Computed values

## MgB2O4 (C2/c)
r2SCAN meta-GGA results
shear modulus: 102 GPa
Young's modulus: 253 GPa

## SrRhO3 (Pnma)
r2SCAN meta-GGA results
energy of formation: -1.84 eV per atom

## Mn2SiO5 (I4_1/a)
r2SCAN+U results
net moment: 0.00 μB per atom

## Nb2VS4 (Pmma)
r2SCAN meta-GGA results
largest atomic moment: 2.13 μB
magnetisation: 0.00 T
lead of parallel spins over the best other order: -170 meV per magnetic atom

## TaV3O8 (C2)
r2SCAN+U fit to orders, Monte Carlo results
Curie temperature by the fit to orders: 143 K

## ScNbO3 (Pca2_1)
r2SCAN meta-GGA results
density: 5.39 g/cm³
energy above competing phases: 11 meV/atom
cohesive energy: 7.04 eV/atom

## KCuMoO4(OH) (Pnma)
r2SCAN meta-GGA results
largest altermagnetic splitting: 0.06 eV
mean altermagnetic splitting: 0.006 eV
lead of the best altermagnetic order over the best other: 0.3 meV per magnetic atom

## Y2Rh3AuHg2 (Pmmm)
r2SCAN+rVV10 results
volume: 18.1 Å³ per atom

## Co2BPSe6 (R3), compare: mixture
BEEF-vdW results
remark: relaxed again to a c axis 7% longer than its try's
formation energy in BEEF-vdW: -0.233 eV per atom
spread of the formation energy over BEEF-vdW's ensemble: 0.060 eV per atom
spread of the energy above the mixture of its competing phases: 25 meV per atom
share of the ensemble in which it lies below the mixture of its competing phases: 67 %

## Mg3Mn2N4 (C2/m)
HSE06 hybrid DFT results
net moment: 0.00 μB per atom

## Cs2AuBi (P2_1/m), (011) surface
r2SCAN meta-GGA results
surface energy: 0.20 J/m²

## MnTiIrO6 (Pmn2_1)
r2SCAN+U results
density: 6.98 g/cm³
energy above competing phases: 39 meV/atom

## CrSeAt (Pmmn)
r2SCAN+rVV10 results
remark: the magnetic order is undecided
largest atomic moment: 2.96 μB
magnetisation: 0.41 T
lead of parallel spins over the best other order: 1 meV per magnetic atom

## TiIr2O5 (Cc)
HSEsol results
energy of formation: -1.59 eV per atom

## OsTe2 (Pa-3)
r2SCAN meta-GGA results
volume: 22.3 Å³ per atom
observed: volume = 21.81 Å³/atom (diffraction)

## ZnInMoO4 (Imma), start: HSE06
spin-polarised G0W0 from HSE06 (with r2SCAN+U's spin-orbit coupling added) results
band gap by G0W0 from HSE06 with spin-orbit coupling: 2.23 eV
splitting of the conduction edge between the spins by G0W0 from HSE06 with spin-orbit coupling: 0.00 eV
margin from the conduction edge up to the lowest empty d level by G0W0 from HSE06 with spin-orbit coupling: 1.70 eV

## MgBe3O4 (P1)
HSE06 hybrid DFT results
volume: 7.7 Å³ per atom

## HgGaF5 (C2/c)
G0W0 with the Bethe-Salpeter equation (from r2SCAN) results
energy of the lowest direct exciton by G0W0 and the Bethe-Salpeter equation: 4.97 eV
theoretical binding energy of the exciton that the optical gap counts: 1.14 eV

## Zn2HfO4 (Fd-3m)
r2SCAN meta-GGA results
net moment: 0.00 μB per atom

## AgVI3 (R3c)
r2SCAN+U+rVV10 results
theoretical band gap: 2.00 eV

## CdBr2 (Pnnm)
HSE06 hybrid DFT results
theoretical band gap: 3.11 eV
observed: CdBr2 (R-3m): band gap = 4.47 eV

## Hf3Ni3Bi4 (I-43d)
r2SCAN meta-GGA results
density: 12.95 g/cm³
energy above competing phases: 118 meV/atom
cohesive energy: 4.47 eV/atom

## Magnéli phase V4O7
r2SCAN+U results
largest atomic moment: 1.43 μB
magnetisation: 0.63 T
lead of parallel spins over the best other order: 7 meV per magnetic atom

## AuSn5Ge (P6_3/mmc)
r2SCAN meta-GGA results
net moment: 0.00 μB per atom